Calculated properties

MACE-MPA-0 (machine-learned potential) run on TaCr5N6 (C2/m) finished: compression modulus = 254 GPa
PBE run on Fe7Co (Im-3m), uniaxial strain ε = -2% along [110] finished: D_calc = 8.211 g/cc, mean nearest-neighbour (NN) spacing = 2.436 Å, smallest first-neighbour distance of iron = 2.436 Å, maximum distance from Fe to its first-shell neighbors = 2.472 Å, strain averaged over the two transverse directions = 0.606 %
PBE run on GeBiSbTe4, freestanding sheet, +3% uniaxial strain along the shortest lattice vector finished: VBM depth below vacuum = 5.11 eV
r²SCAN run on Hf3Nb3C4 (P3m1) finished: D(E) averaged from about 0.2 eV below to about 0.2 eV above E_F = 0.596 states/eV per atom
LDA+U run on VOBr, freestanding sheet finished: electron affinity (EA) = 4.88 eV
r²SCAN run on Hf3Si3N8 (Imm2) finished: maximum distance from Hf to its first-shell neighbors = 2.218 Å
PBEsol run on Bi3As5 (R3m) (remark: doubtful: differences from other cells or methods may come from unequal k-meshes, smearings or other settings) finished: single-crystal elastic constant C44 = 27.82 GPa, Poisson's ratio (Voigt–Reuss–Hill average) = 0.287, longitudinal sound velocity v_l (polycrystalline) = 3.211 km/s, v_t (polycrystal) = 1.754 km/s, θ_D from the mean sound velocity = 196.1 K
PBEsol run on TiNbSi2 (Cmmm) finished: a-axis length = 3.535 Å, unit-cell parameter b = 4.484 Å, c-axis length = 7.509 Å, D_calc = 5.495 g/cc, mean nearest-neighbour (NN) spacing = 2.560 Å, smallest first-neighbour distance of silicon = 2.541 Å
PBE+SOC run on LaRu3Si2 (P6/mmm) finished: D(E) averaged from about 0.2 eV below to about 0.2 eV above E_F = 0.926 states/eV per atom
PBEsol+U run on TiSi3O8 (C2) (remark: doubtful) finished: electron effective mass = 4.79 m_e
PBE+D3(BJ) run on bismoclite (BiOCl), uniaxial strain ε = +1% along [001] (remark: without LO-TO splitting) finished: maximum zone-center phonon frequency (no LO-TO splitting) = 467 1/cm
r2SCAN+D3(BJ) run on WMo3Se8 (P-6m2), +1.5% shear strain between [0001] and [11-20] finished: lowest optical phonon frequency at Γ (imaginary shown as negative) = 15.67 1/cm, average high-frequency dielectric constant = 12.70, long-wavelength index of refraction (isotropic average) = 3.563
GFN1-xTB (tight binding) run on ordered MoS0.25Se1.75 (Pm), +1.5% isotropic strain within the (001) plane (remark: doubtful: it relaxed to a cell whose proportions differ from the given one's by over 8%) finished: electron effective mass = 0.95 m_e
PBEsol run on Ag3Hg3Sn2 (Pmm2) finished: mean atomic volume = 21.1 Å³/atom
AM05 run on Ge2SiN4 (Pm) (remark: doubtful) finished: harmonic mean of the directional hole effective masses = 5.715 m_e
PBE run on LaYSc2O6 (P4/mmm), fixed LaYGa2O6 cell finished: calculated smallest valence-to-conduction band gap at the same k-point = 2.464 eV
LDA run on bixbyite In2O3 (Ia-3) (remark: doubtful) finished: harmonic mean of the directional hole effective masses = 7.996 m_e
PET-OMat-S (machine-learned potential) run on Cu2NiSn (F-43m) finished: formation energy = -0.04 eV/atom [measured: Cu2NiSn (alloy, Fm-3m): formation enthalpy = -56.39 kJ/mol (298 K, tin solution drop calorimetry)]
BLYP run on SrSnBi2 (I4/mmm), uniaxial strain ε = -1.6% along [110] (remark: doubtful: it relaxed to a cell whose proportions differ from the given one's by over 8%) finished: mean atomic volume = 37.6 Å³/atom
PBEsol run on K2PdCl4 (P4/mmm), +3.6% isotropic strain within the (100) plane finished: calculated smallest valence-to-conduction band gap at the same k-point = 1.587 eV [measured: unstrained K2PdCl4 (P4/mmm): optical gap = 1.83 eV (single crystal, 8 K, optical absorption)]
r2SCAN+D3(BJ) run on ordered GaSe0.625S0.375 (P3m1), +0.5% isotropic strain within the (0001) plane finished: a-axis length = 3.708 Å, c-axis length = 31.71 Å, D_calc = 4.613 g/cc, mean nearest-neighbour (NN) spacing = 2.409 Å, smallest first-neighbour distance of selenium = 2.442 Å, maximum distance from Se to its first-shell neighbors = 2.443 Å
PBEsol run on CsRbMnF6 (F-43m) finished: mean atomic volume = 18.2 Å³/atom
PBE run on TiVO4 (P21/m) finished: a-axis length = 5.885 Å, unit-cell parameter b = 3.713 Å, c-axis length = 9.020 Å, D_calc = 2.745 g/cc, mean nearest-neighbour (NN) spacing = 1.798 Å, β (conventional cell) = 91.42 deg
PBEsol run on CdZnO2 (R3m) (remark: without LO-TO splitting) finished: maximum zone-center phonon frequency (no LO-TO splitting) = 540 1/cm